Crystal	Symmetry	Case	Theory	Remark	Result	experiment
MgZnIn4O8	F-43m	-	r²SCAN	doubtful	mh* (harmonic average over directions) 1.655 mₑ	-
AlBNP	Pmm2	-	HSE06	-	mean atomic volume 11.0 Å³/atom	-
TiMoN	P4/nmm	-	PET-MAD-S 1.6 (machine-learned potential)	-	arithmetic mean of the Voigt and Reuss shear moduli 128.8 GPa; aggregate Young's modulus Y (VRH) 327.3 GPa; elastic stiffness c11 404.4 GPa; elastic stiffness c12 131.7 GPa; elastic stiffness c13 159.5 GPa; elastic stiffness c33 435.7 GPa	-
Mg2SrH6	P-31m	-	HISS	-	bulk modulus 40 GPa	-
Sn5GeS2Se2Te2	Cm	-	r²SCAN	-	me* 0.14 mₑ	-
HgPb2S3	Cmcm	-	TASK	-	calculated band gap 0.66 eV	-
Ti2Ru3Sb2	R3m	-	optB88-vdW	-	mh* (harmonic average over directions) 0.780 mₑ	-
AlInSc2N4	P4mm	-	PBEsol	doubtful: two programs disagree under PBEsol	wavenumber of the lowest-lying optical phonon at the Brillouin zone centre (negative if imaginary) -74.68 cm⁻¹	-
BaMg2Sb2	Fddd	-	LDA	-	calculated Eg^dir 0.300 eV	-
GeSnSSe	Cm	-	HSE06	-	calculated band gap 0.89 eV	-
SnZn2GeP4	I-4	strained +3.6% in shear between [100] and [001]	MN15	-	calculated band gap 2.91 eV	-
Mo3TaTi2	Cmmm	[100] axis strained uniaxially by +1%	OFR2	-	mean density of states in a window of roughly ±0.2 eV centred on EF 1.482 states/eV per atom; strain energy Es 0.410 meV/atom; uniaxial stress (tension positive) 0.796 GPa	-
tetragonal VLaO4	-	3 GPa	LDA	-	calculated band gap 2.99 eV	VLaO4 (monoclinic monazite, P21/c) at ambient pressure: band gap = 3.5 eV (powder)
VMoTe4	P-6m2	[1-100] axis strained uniaxially by -1.5%	PBEsol+DMFT	-	calculated band gap 0.00 eV	-
WCoF6	R-3	using the MnWF6 cell parameters	PBEsol	-	mean density of states in a window of roughly ±0.2 eV centred on EF 0.735 states/eV per atom; degree of spin polarisation around EF -100 %; largest local spin magnetic moment μ_spin 2.370 Bohr magnetons	-
Co2Si	Fm-3m	+1% isotropic strain within the (001) plane	HSE06	-	mean density of states in a window of roughly ±0.2 eV centred on EF 0.517 states/eV per atom; degree of spin polarisation around EF -68.58 %; largest local spin magnetic moment μ_spin 0.772 Bohr magnetons; strain energy Es 2.273 meV/atom; average in-plane stress (tensile positive) 2.960 GPa	-